DFT results

compound & symmetry & system & lab value & functional & remark & result \\
\hline
ZrTa$_{3}$Al$_{2}$C$_{2}$ & P3m1 & (11$\bar{2}$0)-oriented surface, 6.2 Å film & - & HISS & - & vacuum work function 3.51 eV \\
Ta$_{2}$Mo$_{9}$ & P$\bar{1}$ & Nb-for-Ta substitution ($\mathrm{Nb_{Ta}}$), 1 in 6 & - & r²SCAN & - & substitution energy E$_{sub}$ 0.19 eV \\
Rb$_{2}$ZrBr$_{5}$Cl & I4mm & - & - & r²SCAN & doubtful & hole eff. mass (directional harmonic avg.) 1.168 m₀ \\
V4Mo4Cr & I4/mmm & - & - & PBEsol & - & min. optical phonon freq. at Γ (imag. as negative) 156.1 cm-1 \\
2H-SiC & P63mc & Re substituting for Si, 1 in 36 & - & r²SCAN & - & total spin moment m$_{s}$ of the cell 1 μB \\
ordered Sn$_{0.8}$Ge$_{0.2}$SSe & Cm & two-dimensional (2D) nanosheet, 1 layer & - & rVV10 & doubtful & ionization potential (IP) 6.43 eV \\
Sc$_{6}$PtTe$_{2}$ & P$\bar{6}$2m & (10$\bar{1}$0)-oriented surface, 13.4 Å film & - & PBEsol & - & vacuum work function 3.36 eV \\
Sr$_{2}$CuO$_{3}$ & Immm & Se-for-O substitution ($\mathrm{Se_{O}}$) (next to 2 Cu), 1 in 15 & - & r²SCAN & - & substitution energy E$_{sub}$ 3.96 eV \\
In$_{2}$Ga$_{5}$P$_{3}$Sb$_{4}$ & P1 & Zn-for-Ga substitution ($\mathrm{Zn_{Ga}}$) (site 3 of 5), 1 in 15 & - & r²SCAN & - & lattice parameter a 4.208 angstrom; unit-cell parameter b 4.208 angstrom; unit cell dimension c 24.36 angstrom; average distance from the dopant site to its 4 nearest neighbors 2.581 angstrom; volume change per atom -0.453 % \\
Ti3Zn2Ga & P4/mmm & (101) surface, 8.1 Å film & - & PET-MAD-S 1.6 (machine-learned potential) & - & surface formation energy 2.10 J m⁻² \\
Mn$_{3}$Al$_{2}$B$_{2}$ & Cmmm & (100)-oriented surface, 5.7 Å film & - & PBEsol & doubtful: the cells may differ in a second way, such as a distortion that only some of them made, so their differences needn't come from the stated change & maximum atom-resolved spin moment 3.352 μB \\
Zn$_{6}$S$_{3}$Se$_{2}$Te & Cm & Sb-for-S substitution ($\mathrm{Sb_{S}}$) (site 2 of 3), 1 in 9 & - & OFR2 & doubtful: the moment doesn't fit the electron count, so bands are partly filled on this k-mesh & total spin moment m$_{s}$ of the cell 0.867 μB; maximum atom-resolved spin moment 0.192 μB \\
ordered Mg$_{0.5}$Zn$_{0.5}$Rh$_{2}$Ga & P4/mmm & neutral Rh-on-Zn antisite defect ($\mathrm{Rh_{Zn}}$), 32-atom cell & - & HSE06 & - & DOS within ~0.4 eV of E$_{F}$ 0.265 states/eV per atom \\
Ag$_{3}$AuSe$_{2}$ & R32 & (10$\bar{1}$0)-oriented surface, 8.4 Å film & bulk Ag3AuSe2 (I4132): band gap = 0.9 eV (powder, diffuse reflectance) & HSE06 & - & calculated direct band gap 1.223 eV \\
FeNiSe$_{4}$ & C2/m & two-dimensional (2D) nanosheet, 2 layers & - & HSE06 & - & net magnetic moment μ 0.34 Bohr magnetons per atom \\
Sc$_{3}$Pt$_{4}$In & R$\bar{3}$m & (10$\bar{1}$0)-oriented surface, 5.3 Å film & - & r²SCAN & - & DOS within ~0.2 eV of E$_{F}$ 0.565 states/eV per atom \\
Sc$_{2}$S$_{3}$ & Fddd & Mo-for-Sc substitution ($\mathrm{Mo_{Sc}}$) (site 1 of 2), 1 in 16 & - & HSE06 & doubtful: it includes the strain energy of another functional's geometry & substitution energy E$_{sub}$ 3.89 eV \\
Co$_{5}$Pt$_{7}$ & Cm & Ni-for-Co substitution ($\mathrm{Ni_{Co}}$) (site 4 of 5), 1 in 15 & - & LDA & doubtful: it includes the strain energy of another functional's geometry & substitution energy E$_{sub}$ -0.08 eV \\
BaPtAuAs$_{2}$ & Cmme & Sr-for-Ba substitution ($\mathrm{Sr_{Ba}}$), 1 in 6 & - & vdW-DF-cx & - & DOS within ~0.4 eV of E$_{F}$ 0.295 states/eV per atom \\
TiCo2NiSi2 & Pmn21 & neutral Ni-on-Ti antisite, 24-atom cell & - & r²SCAN & doubtful: the result may have an error that comes from the set-up or the analysis & mean outward NN displacement Δr around the defect -0.023 angstrom \\
UAsS & P4/nmm & (001)-oriented surface, 7.9 Å film & - & rVV10 & - & net magnetic moment μ 0.85 Bohr magnetons per atom \\
Sc$_{4}$TiSb$_{5}$ & - & (001) slab, about 14 Å thick ({100} on the underlying cubic axes), with Zr for the outermost Sc & - & v2-sregTM & - & vacuum work function 3.93 eV \\
Na$_{2}$ScO$_{6}$I & R$\bar{3}$ & (11$\bar{2}$0)-oriented surface, 5.5 Å film & - & PBEsol & - & EA 4.28 eV \\
ordered Sc$_{0.375}$In$_{0.375}$Ga$_{0.25}$N & Cm & neutral Ga vacancy ($\mathrm{V_{Ga}}$) (5-fold site), 48-atom cell, from the pure elements & - & PBEsol & doubtful & E$_{f}$ 4.22 eV \\
Ni$_{3}$Sn$_{2}$ & R$\bar{3}$m & (10$\bar{1}$1)-oriented surface, 8.8 Å film & - & HSE06 & doubtful: it includes the strain energy of another functional's geometry & surface formation energy 1.28 J m⁻² \\
ordered In$_{0.6}$Ga$_{0.4}$P$_{0.2}$Sb$_{0.8}$ & R3m & Bi-for-Sb substitution ($\mathrm{Bi_{Sb}}$) (site 2 of 4), 1 in 16 & - & r²SCAN & - & DOS within ~0.4 eV of E$_{F}$ 0.080 states/eV per atom \\
Ir$_{7}$Al & Fm$\bar{3}$m & Zn-for-Al substitution ($\mathrm{Zn_{Al}}$), 1 in 4 & - & r²SCAN & - & substitution energy E$_{sub}$ 1.48 eV \\
Li2MgTiO4 & I-4m2 & (100) surface, 8.1 Å film & - & HSE06 & - & surface formation energy 0.63 J m⁻² \\
ordered Hf$_{0.75}$Zr$_{0.25}$O$_{2}$ & I$\bar{4}$2m & - & - & HSE06 & - & calculated largest gap near E$_{F}$ 6.122 eV; calculated electronic gap between occupied and empty levels 6.122 eV \\
Pt$_{8}$Ge & I4/mmm & (100)-oriented surface, 8.3 Å film & - & HSE06 & doubtful: it includes the strain energy of another functional's geometry & surface formation energy 1.77 J m⁻² \\
Co$_{2}$Pd$_{3}$Ni$_{3}$ & Cm & Al-for-Pd substitution ($\mathrm{Al_{Pd}}$) (next to 4 Co, 5 Ni and 3 Pd), 1 in 9 & - & HSE06 & doubtful: it includes the strain energy of another functional's geometry & substitution energy E$_{sub}$ -0.71 eV \\
ordered AuBr$_{0.5}$I$_{0.5}$ & Cmme & - & - & OFR2 & - & calculated largest gap near E$_{F}$ 1.491 eV; calculated electronic gap between occupied and empty levels 1.491 eV \\